CdZnV2O7 (cadmium zinc vanadium oxide) in C2; DFT (LDA); distance from zinc to the closest atom in its first coordination shell: 2.038 Å; longest Zn–X distance (X = first-shell neighbor): 2.138 Å
ZrTa2C3 (zirconium tantalum carbide) in P21/m, +1% [001] uniaxial strain; DFT-PBEsol; V/N: 12 Å³ per atom
TaNb5N6 (tantalum niobium nitride) in C2/m; PET-MAD-S 1.6 (machine-learned potential); Voigt–Reuss–Hill shear modulus: 113.0 GPa; Hill-averaged Young's modulus: 296.0 GPa
Mg3ZnO4 (magnesium zinc oxide) in Cmmm; DFT-PBEsol; longest Mg–X distance (X = first-shell neighbor): 2.113 Å
Ni-Cu compound Ni2Cu in I4/mmm; DFT-PBE; total magnetic moment per atom: 0.3 μ_B/atom
Sr3NiIrO6 in R-3c; DFT-PBEsol (remark: doubtful); electronic density of states near the Fermi level (within about 0.4 eV): 0.451 states/eV per atom; near-EF spin polarization: 0.49 %
MnTe in P63/mmc; DFT-r2SCAN; largest atomic spin magnetic moment: 4.028 Bohr magnetons; vs experiment: ordered moment 4.62 μB (single crystal, for Mn, 2 K, single-crystal neutron diffraction)
Mo3SnS8 (molybdenum tin sulfide) in P-6m2; PBE+D3(BJ); bulk elastic modulus: 56 GPa
cubic double perovskite Ba2CaOsO6; DFT-PBEsol; total magnetic moment per atom: 0.2 μ_B/atom
HZO in Pmmn, under 8 GPa; SevenNet-0 (machine-learned potential); V/N: 11 Å³ per atom
InAlSbAs in Pmm2; DFT-PBE; ρ: 4.737 g cm⁻³; average nearest-neighbor distance: 2.617 Å; lattice parameter a: 4.348 Å; lattice constant b: 4.397 Å; lattice parameter c: 6.206 Å; average distance from the Al site to its 4 nearest neighbors: 2.613 Å
InBNP in P3m1, under biaxial strain of -1.6% in the (0001) plane; PET-MAD-S 1.6+D3(BJ) (machine-learned potential) (remark: without LO-TO splitting); maximum zone-center phonon frequency (no LO-TO splitting): 909 cm⁻¹